Calculated properties

In experiments on unstrained C (diamond, Fd-3m), the static permittivity is 5.7 (CVD).
Q: What does PBE give for C (Fd-3m) (-1.5% biaxial strain in the (001) plane)?
A: The εs is 5.8.

In experiments on PbZr0.5Ti0.5O3 (tetragonal perovskite, mainly c-axis oriented, slight rhombohedral content, P4mm), the static permittivity is 250 (film, along c, 300 K, LCR meter).
Q: What does PBEsol give for Pb2ZrTiO6 (#99) (-1% biaxial strain in the (100) plane)?
A: The εs is 160.8.

Task: estimate the PBE result for K2Te (#225) (+1.8% shear strain between [001] and [110]).
Answer: εs 6.3

In experiments on GaN (2H, P63mc) at ambient pressure, the static permittivity is 8.9.
Q: What does PBE give for wurtzite GaN (P63mc) (at 6 GPa)?
A: The εs is 10.3.